Simulation summary

orthorhombic TiHfO₂S₂ (Cmmm), at 8 GPa by MACE-MPA-0 (machine-learned potential) => volume 14.8 Å³/atom
monoclinic CoMgO₂ (Cm), +1% biaxial strain in the (100) plane, other dimensions held by rigid-ion Morse (force field) => strain-induced change in total energy 1.812 meV/atom, average in-plane stress (tensile positive) 2.366 GPa
SnPtSe4, sheet, -1.2% biaxial strain in its plane by GGA-PBEsol => electron affinity (EA) 4.64 eV
tetragonal CuRh₄Fe₅ (P4/m) by GGA-PBE => density 9.396 g/cc, mean distance to the closest neighbouring atom 2.568 angstrom, unit-cell parameter a 6.662 angstrom, c 3.004 angstrom, mean bond length between the Cu site and its 8 nearest neighbours 2.548 angstrom
orthorhombic BiAg₅S₄Cl₂ (Amm2) by GGA-PBEsol (remark: without LO-TO splitting) => highest phonon wavenumber at q = 0 (without LO–TO splitting) 297 cm^-1
cubic PbTiO3 (Pm-3m), started as Pmmm by SevenNet-l3i5 (machine-learned potential) => volume 12.5 Å³/atom; vs lab value: PbTiO3 (P4mm): volume 12.66 Å³/atom (90 K, diffraction)
trigonal Si₆CGe₅ (P3m1), -1.5% biaxial strain in the (0001) plane by GGA-PBEsol => strain perpendicular to the (0001) plane 0.653 %
YTe₂I₂, atomically thin sheet by r²SCAN => formation enthalpy -1.18 eV/atom